Computed values

Crystal  Space group  Case  Method  Result  experiment
CaPt₃O₆  Cmmm, #65  temperature: 300  r²SCAN  phonon thermal conductivity along the c axis at 300 K from r2SCAN Boltzmann transport calculations 50.28 W/(m·K)  -
TiTaVO₆  Pc, #7  -  r2SCAN+U  modulus of rigidity 93 GPa; modulus of elasticity in tension 244 GPa  -
Mg3N2  R-3m  -  r²SCAN  formation energy from the elements -0.65 eV/atom  Mg3N2 (cubic, Ia-3): formation enthalpy = -461.5 kJ/mol (298 K)
LaMn₂NTe₂  Pmmn, #59  -  r²SCAN  largest site-resolved magnetic moment 3.54 μB; magnetic polarization J 0.00 T; magnetic energy difference ΔE = E_other − E_FM (lowest-energy other order) -262 meV per magnetic atom  -
MnPtRh₂O₆  R3, #146  temperature: 300  r2SCAN+U  Γ_4ph/Γ_total of heat-carrying phonons at 300 K (r2SCAN+U, BTE) 2.7 %; phonon mean free path at 50% cumulative lattice thermal conductivity at 300 K (BTE, r2SCAN+U) 121.8 nm  -
TlPb₆BiNiSi₆O₂₁  R32, #155  -  r²SCAN  modulus of rigidity 32 GPa; modulus of elasticity in tension 79 GPa  -
TaN  P-62m  -  a learned potential, harmonic, on a structure that the potential relaxed and DFT didn't  wavenumber of the lowest-lying q = 0 optical phonon computed with an ML potential (negative for an unstable mode) 149 cm⁻¹; MLIP highest zone-center phonon frequency without the non-analytical correction 706 cm⁻¹; lowest phonon frequency at cell-doubling wavevectors from a machine-learning potential (negative if imaginary) 105 cm⁻¹; wavenumber of the largest imaginary mode from a machine-learned force field (written as negative, 0 if absent) 0 cm⁻¹; highest phonon frequency from a machine-learned interatomic potential 717 cm⁻¹; average phonon frequency from a machine-learning interatomic potential 405 cm⁻¹  -
Mg2GaAlO5  Cc  -  r²SCAN  formation energy from the elements -2.75 eV/atom  -
GaAlSiO4  R3c  -  r²SCAN  magnetic moment 0.00 μ_B/atom  -
MnTa₂Si₄N₉  P3m1, #156  -  r2SCAN, from the optical spectrum  intraband plasma frequency 1.12 eV  -
Y₅NiSe₄  I4/m, #87  -  Meep, on r2SCAN  wire-grid polarizer extinction ratio at 365 nm 13.8 dB; wire grid polarizer transmission (365 nm) 71 %  -
HfSn₂S₄  Pnma, #62  carriers: electrons  HSE06 with spin-orbit coupling where it matters, at 300 K  HSE06 electron DOS mass 2.49 m0  -
Zr₂Ir₂GeTe  P-4m2, #115  -  GGA-PBEsol  calculated electronic band gap 0.83 eV  -
AlGe₂AsO₈  Immm, #71  temperature: 300, grain: 20  r²SCAN  r2SCAN-BTE phonon thermal conductivity at 300 K, maximised over all directions 39.42 W/(m·K); Tr(κ_L)/3 of the isotopically pure material at 300 K (BTE, r2SCAN functional) 33.24 W/(m·K); four-phonon scattering fraction for heat-carrying modes at 300 K from the Boltzmann transport equation with r2SCAN 2.3 %; r2SCAN BTE mean free path Λ_50 at 50% thermal conductivity accumulation at 300 K 74.4 nm; BTE-calculated LTC along the a axis at 300 K using r2SCAN 28.27 W/(m·K); lattice thermal cond. κ_latt ∥ b (T = 300 K, r2SCAN, Boltzmann eq.) 29.56 W/(m·K)  -
tin dioxide  C2/m, #12  -  r²SCAN  average volume per atom 12.4 Å³/atom  SnO2 (P42/mnm): volume = 11.91 Å³/atom (diffraction)
IrBeB3  Pmn21  -  r²SCAN  average volume per atom 8.3 Å³/atom  -
Rb₈In₂₇Sb₁₉  R3m, #160  -  r2SCAN+rVV10  K_0 38 GPa  -
Li₃Sr₂InO₄  R3m, #160  -  r²SCAN  density ρ 4.27 g cm⁻³; decomposition energy (negative if stable) 151 meV atom⁻¹; cohesive energy E_c 4.30 eV/atom  -
SrSnSb2  I-42d  temperature: 300, bands: hse06, doping: 20  Boltzmann transport with scattering in proportion to the density of states (r2SCAN's bands fitted to HSE06's, with spin-orbit coupling)  n-type Seebeck coefficient S (n = 10²⁰ cm⁻³, T = 300 K, scattering rate ∝ DOS) -38 μV K⁻¹; thermoelectric power for 10²⁰ holes/cm³ at 300 K in the DOS scattering model 14 μV K⁻¹  -
TiNiSi  F-43m, #216  -  r²SCAN  K_0 171 GPa  -
scandium(III) telluride  P2/m, #10  -  rev-vdW-DF2  density ρ 5.35 g cm⁻³; decomposition energy (negative if stable) 25 meV atom⁻¹; DOS(E_F) 0.08 per eV per atom  Sc2Te3 (hexagonal): density = 5.29 g/cm³ (298 K)
RhIrS₃  R-3, #148  temperature: 600, carriers: electrons, doping: 19  r2SCAN's bands with HSE06's correction to the gap (with spin-orbit coupling)  calculated electronic band gap E_g with SOC included 1.59 eV  -
LaBiFe₂O₆  R3, #146  -  r2SCAN+U, an upper bound  energy gain from the polar distortion 21.1 meV atom⁻¹; polarization switching barrier 21.1 meV atom⁻¹  -
LiBe₂BO₄  I-42m, #121  -  HSE  calculated electronic band gap 8.62 eV  -